1. Zn₇Pt in Fm3̄m, (110)-plane biaxial strain: +1%: DFT-r2SCAN D(E) averaged from about 0.2 eV below to about 0.2 eV above EF 0.222 states/eV per atom
2. AgCo₇Ta₄ in R3̄m: DFT-r2SCAN volume 13.5 Å³ per atom
3. TaBiBa₂O₆ in R3̄: mTASK (remark: doubtful: the cell's symmetry or starting geometry may have kept it from a lower structure) calculated minimum direct band gap 3.552 eV [measured: TaBiBa2O6 (R-3): band gap 3.2 eV (film, 40 nm, optical absorption)]
4. C₁₈H₁₉F₂FeN₆O₃S₂ in Cc: rVV10 (remark: doubtful) lattice parameter a 8.890 Å, b 20.58 Å, cell length c 11.40 Å
5. Zn₂AuCdY₄ in Pmm2, (100)-plane biaxial strain: +2.25%: SevenNet-0 (machine-learned potential) volume 24.4 Å³ per atom
6. Nb₂PdS₆ in C2/m: r²SCAN+D3(BJ) volume 19.3 Å³ per atom
7. Zn₁₇Y₂ in R3̄m: DFT-PBEsol D(E) averaged from about 0.4 eV below to about 0.4 eV above EF 0.237 states/eV per atom
8. As₂S₂Se in R3̄m, (0001)-plane biaxial strain: +1.5%: r²SCAN+D3(BJ) volume 21.4 Å³ per atom
9. YbPd2 in Fd-3m: PET-OMat-S (machine-learned potential) volume 18.5 Å³ per atom
10. InTi₂BaO₆ in Cm: DFT-r2SCAN maximum local spin moment 0.334 μ_B
11. Ru3Al2Co7 in P3m1: DFT-PBEsol D(E) averaged from about 0.4 eV below to about 0.4 eV above EF 1.030 states/eV per atom, spin polarisation near the Fermi level -22.69 %, maximum local spin moment 1.740 μ_B
12. trirutile VTa₂O₆, (001) in-plane biaxial strain of +3%, no out-of-plane cell relaxation: PBEsol+DMFT (remark: not the ground state) calculated E_gap 2.31 eV
13. Mg2MnTeO6 in P1, spins parallel: optPBE-vdW total magnetic moment per atom 0.50 μ_B/atom
14. Pd4CuNiIn6 in I4/mmm: r²SCAN+rVV10 volume 16.7 Å³ per atom
15. Sc2TaNbO8 in Pnc2, at 16 GPa: DFT-PBEsol volume 10.7 Å³ per atom
16. TiSnS2Se2 in P-3m1: r²SCAN+D3(BJ) calculated E_gap 0.37 eV
17. Ir₄FeSr₂Ge₃ in P4̄m2, same cell size and shape as Ca₂FeIr₄Ge₃: DFT-r2SCAN D(E) averaged from about 0.2 eV below to about 0.2 eV above EF 0.482 states/eV per atom, spin polarisation near the Fermi level -30.66 %, maximum local spin moment 3.176 μ_B
18. Pt₂AgCo₃Sb₆ in R3̄: DFT-HSE06 D(E) averaged from about 0.4 eV below to about 0.4 eV above EF 0.421 states/eV per atom
19. ordered Hf₂.₅Zr₀.₅Se₄ in P1, +1% uniaxial strain parallel to [001]: DFT-r2SCAN largest Se–ligand distance in the first coordination shell 2.917 Å, mean strain normal to the load axis -0.330 %
20. yttrium tantalate in P4̄m2, at 2.5 GPa: GLLB-SC reciprocal of the direction-averaged inverse hole effective mass 1.338 m₀
21. AlCo₂Mo in Fm3̄m, +−+− spin arrangement: DFT-PBEsol total magnetic moment per atom 0.00 μ_B/atom
22. NiPd₂Fe in P2/m: DFT-PBEsol shortest bond length from Pd to its first coordination sphere 2.608 Å, largest Pd–ligand distance in the first coordination shell 2.676 Å
23. Cr2Ru3Rh3Zn4 in Pmmm: DFT-PBEsol (remark: doubtful) total magnetic moment per atom 0.22 μ_B/atom
24. AgCo₃Al in R3m: PBEsol+DMFT calculated E_gap 0.00 eV
25. TiCaGe₂O₇ in C2: LAK (remark: doubtful: it includes the strain energy of another functional's geometry) formation energy per atom -2.60 eV per atom
26. AlNi₆S₂ in I4mm: DFT-r2SCAN crystallographic density Dx 6.713 g/cm3, avg. NN distance rNN 2.255 Å, lattice parameter a 3.502 Å, cell length c 17.89 Å, mean first-shell distance ⟨R⟩ for the S site 2.304 Å
27. Mg2Y3Sn in P-3m1, -2.4% biaxial strain in the (0001) plane: DFT-r2SCAN D(E) averaged from about 0.2 eV below to about 0.2 eV above EF 0.588 states/eV per atom, strain energy 13.95 meV/atom, average in-plane stress (tensile positive) -3.655 GPa
28. RbNiO6I in P312: DFT (LDA) reciprocal of the direction-averaged inverse hole effective mass 3.791 m₀
29. Ta3Cr2 in I4/mmm: DFT-PBEsol formation energy per atom -0.01 eV per atom
30. CaZnTeSO8 in P3m1: DFT (LDA) (remark: doubtful: it includes the strain energy of another functional's geometry) formation energy per atom -1.77 eV per atom
31. TaAl₂C₂ in Immm: HISS compression modulus 208 GPa
32. C15 Ni₂Pu in Fd3̄m: DFT-PBEsol volume 14.1 Å³ per atom [measured: volume 15.29 Å³/atom (diffraction)]